(11-20) C2 Cs2 Pt1 surface (P-3m1), 11.2 Å film | PBE | valence band maximum below the vacuum level: 1.98 eV
O4 Pt1 Rh1 (Cmmm) | SCAN | calculated E_gap: 0.00 eV
CdAl (R-3m) | PBEsol+D3(BJ) | density of states N(E) averaged over approximately EF ± 0.2 eV: 0.353 states/eV per atom
Li1 Na1 Nb2 O6 (R3), neutral native Li interstitial, 40-atom cell | PBE+rVV10L (remark: doubtful) | total spin magnetic moment of the cell: 0.082 μ_B | largest single-site spin moment (m_max): 0.015 μ_B
Cd2Zn5O7 (R3m), neutral Zn vacancy (site 3 of 5), 42-atom cell, from the pure elements | MACE-MPA-0 (machine-learned potential) | formation energy: 4.93 eV
Cd3 S1 Se1 Te1 (P3m1) | PBEsol | lattice parameter along the a axis: 4.336 angstrom | lattice parameter c: 10.66 angstrom
ScCu2InO4 (C2/m) | PBE+U (remark: doubtful) | hole eff. mass (directional harmonic avg.): 2.831 mₑ
2H graphite (carbon), sheet, 1 layer | LDA | E_vac − EF: 4.48 eV; vs measured: C (monolayer graphene, P63/mmc): work function = 4.62 eV (monolayer, photoemission low kinetic energy cutoff)
Al1 Ga2 In1 S6 (R3), substitutional Ge impurity at the Ga site (site 1 of 2), 1 in 6 | PET-OMat-S (machine-learned potential) | substitution energy E_sub: 1.07 eV
CuPt-type InGaP2, neutral antisite P on the In sublattice, 28-atom cell | PBEsol | average outward displacement of the defect's nearest neighbors: -0.112 angstrom | maximum host-atom displacement: 0.247 angstrom
Au2 Ge1 Na2 Pb1 (Cm) | PBE (remark: without LO-TO splitting) | highest-frequency Γ mode without LO–TO splitting: 177 cm-1
(110) CsCl-type LiAg surface (Pm-3m), 4.4 Å film | LDA (VWN) (remark: doubtful: it includes the strain energy of another functional's geometry) | γ_surf: 0.80 J/m²
Ge1 Sb1 Sc1 Te4 (R3m), substitutional As impurity at the Te site (next to 3 Sc), 1 in 16 | rev-vdW-DF2 | density of states N(E) averaged over approximately EF ± 0.4 eV: 0.134 states/eV per atom
3R-moly disulfide, sheet, 4 layers | HSE06@PBE | calculated E_gap: 1.39 eV
tetragonal WSi2 (I4/mmm), (001) surface, 15.7 Å film | AM05 | γ_surf: 2.85 J/m²
Al6 Co1 Ni1 Ru4 (Cmmm) | PBEsol | ΔEf: -0.66 eV/atom